Task: estimate the PBEsol result for SrMoF6 in R-3.
Answer: lowest zone-center optical phonon frequency (negative if imaginary) 24.66 1/cm

Q: What does r2SCAN+D3(BJ)-ATM give for AgCuMgSnTe4 in I-4 (-2% uniaxial strain along [001])?
A: The strain energy per atom is 1.081 meV/atom and the uniaxial stress (+ tensile, − compressive) is -0.539 GPa.

Q: What does HSEsol give for EuMg2Au in Cmcm?
A: The net magnetic moment μ is 1.79 μB/atom.

Task: estimate the r²SCAN result for ordered Ca3Mg0.5Cd1.5Ga in I4mm.
Answer: theoretical density 3.797 g/cm3, average nearest-neighbor distance 3.237 Å, lattice parameter a 5.315 Å, unit-cell parameter c 22.96 Å and ⟨d_NN⟩ (Ga site, 8-fold coordination) 3.189 Å

Task: estimate the HSE06+D3 result for Ca2Al2Se5 in P-3m1 (+1% biaxial strain in the (0001) plane).
Answer: ε_zz (z normal to the (0001) plane) -0.789 %

Q: What does HSE06 give for Si5C3 in Amm2 (at 16 GPa)?
A: The calculated E_g is 0.00 eV.

Task: estimate the PBEsol result for Ba2HoSbO6 in Fm-3m (-3% biaxial strain in the (001) plane) (remark: not the ground state; doubtful: the cells may be in different spin or electronic states, so their differences needn't come from the stated change).
Answer: calculated E_g 0.41 eV

Task: estimate the r²SCAN result for BaY in Cmmm.
Answer: near-Fermi-level density of states (DOS, window half-width ≈ 0.2 eV) 1.753 states/eV per atom, mean Fermi velocity ⟨v_F⟩ 2.257 10⁵ m/s, directionally averaged bare plasma frequency 2.853 eV and (ρλ)_avg over directions 19.87 10⁻¹⁶ Ω m²

Task: estimate the HISS result for BaTa2O6 in Pbam.
Answer: K_0 144 GPa

Task: estimate the HSE06 result for Cd2HgBe2Te5 in R3m.
Answer: formation energy -0.39 eV/atom

Task: estimate the PET-OMat-S (machine-learned potential) result for MnFeAgAl3 in I4/mmm.
Answer: VRH shear modulus G 49.86 GPa, Hill-averaged Young's modulus 130.9 GPa, Γ-point frequency of the computational cell's topmost phonon branch 364.3 1/cm, formation energy referenced to the P4/mmm phases of Fe2AgAl3 and Mn2AgAl3 22.00 meV/atom, isotropic Poisson ratio (VRH) 0.312 and polycrystalline longitudinal elastic wave velocity v_l 5.528 km s⁻¹

Q: What does r²SCAN give for HfIrCu in Cmcm (remark: without LO-TO splitting)?
A: The ω_max(Γ) is 232 1/cm.

Task: estimate the PBEsol result for PbCdSSe in R3m (remark: without LO-TO splitting).
Answer: ω_max(Γ) 203 1/cm

Q: What does PBEsol give for TiIrPtNi in Pmmm (remark: without LO-TO splitting)?
A: The ω_max(Γ) is 234 1/cm.

Q: What does AM05 give for ZrVAg in P4/nmm?
A: The near-Fermi-level density of states (DOS, window half-width ≈ 0.2 eV) is 0.813 states/eV per atom.

Q: What does rigid-ion Morse (force field) give for SrCa2MgO4 in Cmmm?
A: The VRH shear modulus G is 58.85 GPa, the Hill-averaged Young's modulus is 150.5 GPa, the Γ-point frequency of the computational cell's topmost phonon branch is 576.9 1/cm, the isotropic Poisson ratio (VRH) is 0.279, the polycrystalline longitudinal elastic wave velocity v_l is 6.933 km s⁻¹ and the polycrystalline transverse sound velocity is 3.840 km s⁻¹.

Q: What does PBEsol+DMFT give for Fe3GaN in Pm-3m?
A: The calculated E_g is 0.00 eV.

Q: What does HSE06+D3(BJ) give for MoVS3Se in P3m1?
A: The formation energy is -1.02 eV/atom.

Q: What does r²SCAN give for ordered CaZn2Si1.5Ge0.5 in Amm2?
A: The mean interatomic distance between germanium and its 5 nearest neighbouring atoms is 2.526 Å.

Q: What does HSE06 give for WRuIrCu in Pmmm?
A: The calculated E_g is 0.00 eV.

Q: What does PBEsol give for LaAgOSe in P4/nmm?
A: The K_0 is 78 GPa.

Task: estimate the r²SCAN result for GdPd2In in Fm-3m (+2% biaxial strain in the (001) plane).
Answer: net magnetic moment μ 1.83 μB/atom

Q: What does r²SCAN give for ordered In0.6Ga0.2Al0.2N in R3m (-3% biaxial strain in the (10-10) plane) (remark: without LO-TO splitting)?
A: The ω_max(Γ) is 820 1/cm.

Task: estimate the PET-OMat-S (machine-learned potential) result for TiCoMo in Imma.
Answer: mean atomic volume 14.6 Å^3/atom

Q: What does PBEsol give for ScZrGe4 in F-43m (remark: doubtful: the cell is unstable against strain in DFT)?
A: The stiffness matrix element C11 is 28.17 GPa, the stiffness matrix element C12 is 114.0 GPa and the stiffness matrix element C44 is -11.84 GPa.

Q: What does r²SCAN give for thortveitite-type indium digermanate?
A: The mean interatomic distance between indium and its 6 nearest neighbouring atoms is 2.178 Å.

Task: estimate the HSEsol+SOC result for La6As3PSe2 in C2.
Answer: calculated E_g 0.00 eV

Q: What does r²SCAN give for wurtzite indium monoarsenide in P6_3mc (-1.5% biaxial strain in the (0001) plane) (remark: without LO-TO splitting)?
A: The ω_max(Γ) is 219 1/cm.
In the lab, InAs (P63mc) shows a highest zone-centre phonon of 217.2 cm⁻¹ (nanostructure, 78 K, Raman scattering).

Task: estimate the r2SCAN+D3(BJ)-ATM result for KGeTaO5 in C2/c.
Answer: average ε_∞ 3.759 and zero-frequency electronic refractive index (directional average) 1.939

Q: What does MACE-MPA-0 (machine-learned potential) give for NbVF6 in I4/mmm (+3% biaxial strain in the (001) plane)?
A: The mean atomic volume is 18.0 Å^3/atom.

Q: What does DSH+SOC give for MgSiF6 (magnesium fluosilicate) in Fm-3m?
A: The calculated minimum direct energy gap is 15.01 eV.

Task: estimate the vdW-DF2 result for MgZn5S2Te4 in P3m1.
Answer: mean atomic volume 29.2 Å^3/atom